formula & symmetry & system & theory & remark & result & observed \\
\hline
Sr3MoO6 & P21/c & Se substituting for O (site 3 of 3), 1 in 24 & DD-PBE0 & - & calculated largest energy gap near the Fermi level 3.680 eV; calculated energy gap between occupied and unoccupied states 3.680 eV & - \\
TiGaCr$_3$Se$_8$ & R3m & neutral interstitial selenium, 26-atom supercell, referenced to the pure elements & MACE-MPA-0 (machine-learned potential) & - & E$_f$ 1.76 eV & - \\
Cu$_3$PdLa$_3$ & Imm2 & neutral copper vacancy (next to 2 Cu), 35-atom supercell & DFT-r2SCAN & - & DOS near E$_F$ (about ±0.4 eV) 0.828 states/eV per atom & - \\
AlBN2 & Pc & - & DFT-HSE06 & - & cell length a 3.126 Å; b-axis lattice constant 5.571 Å; cell length c 4.740 Å; density ρ 3.056 g/cm3; average nearest-neighbour interatomic distance 1.562 Å; lattice parameter β (conventional cell) 120.0 ° & - \\
SnHf$_2$SSe$_5$ & Cm & - & rVV10 & - & mean atomic volume 25.9 Å³ per atom & - \\
fluorite CaF$_2$ & - & potassium substitutional on calcium, with 12.5% potassium & PBEsol+D3 & doubtful: the cells may be in different spin or electronic states, so their differences needn't come from the stated change & calculated largest energy gap near the Fermi level 7.178 eV & undoped CaF2 (Fm-3m): band gap = 12.5 eV \\
SnPb$_4$Se$_4$Te & R$\bar{3}$m & - & DFT-PBEsol & - & formation energy from the elements -0.48 eV per atom & - \\
Cs2ZrI3Cl3 & Fmm2 & Te substituting for Cl (site 2 of 2), 8.33% Te & DFT-HSE06 & - & calculated largest energy gap near the Fermi level 1.583 eV; calculated energy gap between occupied and unoccupied states 1.583 eV; net spin magnetization integrated over the cell 1 μB; max. atomic spin moment m$_s$ 0.552 μB & - \\
Bi$_2$Te$_2$Se & P2$_1$/m & - & SG4 & doubtful: it includes the strain energy of another functional's geometry & formation energy from the elements -0.19 eV per atom & Bi2Te2Se (R-3m): formation enthalpy = -102 kJ/mol (at 298 K, by electromotive force measurements) \\
ordered Hf$_{1.5}$Zr$_{0.5}$V$_2$C$_3$N & Pm & - & DFT-r2SCAN & - & Hf–neighbour distance averaged over the 6 closest atoms 2.245 Å; Zr–neighbour distance averaged over the 6 closest atoms 2.267 Å & - \\
AgZnPd$_{10}$ & C2/m & - & optB86b-vdW & - & DOS near E$_F$ (about ±0.4 eV) 1.292 states/eV per atom & - \\
Rb2LiVF6 & Fm-3m & - & MS-PBEl & - & spin polarization P close to the Fermi level 100 %; max. atomic spin moment m$_s$ 1.901 μB & - \\